Computed values

Q: What does rMGGAC give for rhombohedral AlLaO3 (R-3c)?
A: The theoretical band gap is 4.5 eV.
Experiment gives it a band gap of 5.6 eV (perovskite).

Task: estimate the TASK result for BiSb3Te6 (R3m).
Answer: theoretical smallest direct gap 0.620 eV
In experiments on BiSb3Te6 (alloy, R-3m), the band gap is 0.17 eV (FTIR absorption edge).

Task: estimate the BEEF-vdW result for NiPtIr2 (I-4m2).
Answer: volume 14 Å³/atom

Task: estimate the r²SCAN+SOC result for MoTi2 (I4/mmm).
Answer: volume 16 Å³/atom